According to rev-vdW-DF2+SOC, Cu2Sb-type manganese aluminum germanide [P4/nmm, no. 129] (ε_[100] = +1%, uniaxial) has a net spin moment of 0.58 Bohr magnetons per atom. As measured, unstrained MnAlGe (Cu2Sb type, P4/nmm) has a saturation moment per atom of 0.567 μB (spontaneous moment).
According to rev-vdW-DF2, NdS3 [Cmcm, no. 63] (pressure: 2 GPa) has a net spin moment of 0.72 Bohr magnetons per atom.
At the DFT-HSE06 level, CoC4N2H4Br2 [Cmmm] shows a net spin moment of 0.08 Bohr magnetons per atom.
At the DFT-PBEsol level, Fe4Ir8In3Ga [Pm-3m, no. 221] (in the unit cell of Fe4Co8In3Ga) shows a net spin moment of 1.02 Bohr magnetons per atom.
According to DFT-r2SCAN, C6H18Cr2N12 [R-3, no. 148] (ε_[1-100] = +0.8%, uniaxial) has a net spin moment of 0.16 Bohr magnetons per atom.
At the mBEEF level, WCu7 [Fm-3m, no. 225] (in the unit cell of WRh7) (remark: doubtful) shows a net spin moment of 0.34 Bohr magnetons per atom.
At the DFT-HSE06 level, Ru6Cd5P [Immm] (at 10 GPa) shows a net spin moment of 0.41 Bohr magnetons per atom.
At the MS-PBEl level, Ag5CoSn2 [R3m] shows a net spin moment of 0.23 Bohr magnetons per atom.
According to DFT-r2SCAN, Co4Pt3Mn2 [C2/m, no. 12] (-1.2% equibiaxial strain in (001)) has a net spin moment of 1.80 Bohr magnetons per atom.
According to optB86b-vdW, Re3Se2Te4 [P-6m2, no. 187] has a net spin moment of 0.16 Bohr magnetons per atom.
At the DFT-PBEsol level, CrPt6As [P4/mmm, no. 123] shows a net spin moment of 0.47 Bohr magnetons per atom.
At the OFR2 level, Ni2Co3Ru5 [Amm2, no. 38] (Amm2 ordered phase, 40% dissimilar pairs) shows a net spin moment of 0.53 Bohr magnetons per atom.
According to DFT (LDA), Sc2MnNi3 [Cmmm, no. 65] (ε_[001] = +1.6%, uniaxial) has a net spin moment of 0.63 Bohr magnetons per atom.
According to BEEF-vdW, FeCo2Ge4 [C2/m, no. 12] (+0.8% equibiaxial strain in (001)) has a net spin moment of 0.12 Bohr magnetons per atom.
At the sX-LDA level, Ag2Cr3TaS8 [R-3m, no. 166] (parallel spin alignment) shows a net spin moment of 0.64 Bohr magnetons per atom.
According to vdW-DF-cx, FeIr6Al [P4/mmm, no. 123] (120-degree spiral spin configuration) (remark: doubtful) has a net spin moment of 0.00 Bohr magnetons per atom.
According to DFT-r2SCAN, ZrFeSb [P63mc] has a net spin moment of 0.54 Bohr magnetons per atom.
At the DFT (LDA) level, Mo7Ni [Im-3m, no. 229] (in the unit cell of Ta7Ni) shows a net spin moment of 0.00 Bohr magnetons per atom.
At the DFT-PBEsol level, MnFePdNi [Pmmm, no. 47] (pressure: 3 GPa) shows a net spin moment of 0.00 Bohr magnetons per atom.
According to DFT-HSE06, NdCuGa3 [I4mm, no. 107] has a net spin moment of 0.62 Bohr magnetons per atom.
At the DFT (LDA) level, ZrRuCo4 [F-43m] (+2% biaxial strain in the (001) plane) shows a net spin moment of 1.04 Bohr magnetons per atom.
According to optB86b-vdW, Ti3VCrN5 [R3m, no. 160] (+2% equibiaxial strain in (0001)) has a net spin moment of 0.19 Bohr magnetons per atom.
At the BLYP level, Hf4CrN4 [I4/m, no. 87] (in the unit cell of Hf4TiN4) shows a net spin moment of 0.08 Bohr magnetons per atom.
At the DFT (LDA) level, caesium hexafluorocobaltate(IV) [Fm-3m, no. 225] shows a net spin moment of 0.52 Bohr magnetons per atom.
According to DFT-HSE06, VAu2 [Cmcm, no. 63] (+2.4% equibiaxial strain in (010)) has a net spin moment of 0.00 Bohr magnetons per atom.
According to DFT-PBEsol, Fe2PdPtTe8 [C2/m, no. 12] has a net spin moment of 0.15 Bohr magnetons per atom.
At the DFT-r2SCAN level, VTl2F4 [I4/mmm, no. 139] ((110) biaxial strain, ε_∥ = -3%, ε_⊥ = 0) shows a net spin moment of 0.43 Bohr magnetons per atom.
At the DFT (LDA) level, VF3Cl [Pm-3m, no. 221] (remark: doubtful: the run may have ended in a false, metastable or unconverged electronic or spin state) shows a net spin moment of 0.20 Bohr magnetons per atom.
At the DFT-HSE06 level, Hf2FeGe [Cmcm] shows a net spin moment of 0.24 Bohr magnetons per atom.
At the DFT-r2SCAN level, HfFe2Al [Fm-3m, no. 225] (ε_[110] = +2%, uniaxial) shows a net spin moment of 0.92 Bohr magnetons per atom.
At the WC level, FePd3 [Pmmn, no. 59] (↑↑↓↓ spin order) shows a net spin moment of 0.00 Bohr magnetons per atom. In experiments on FePd3 (Pm-3m), the saturation moment per atom is 1.147 μB (experimental moment per unit cell).
According to DFT-PBEsol, Pt7Ni4 [P-1, no. 2] (-2% equibiaxial strain in (010)) has a net spin moment of 0.38 Bohr magnetons per atom.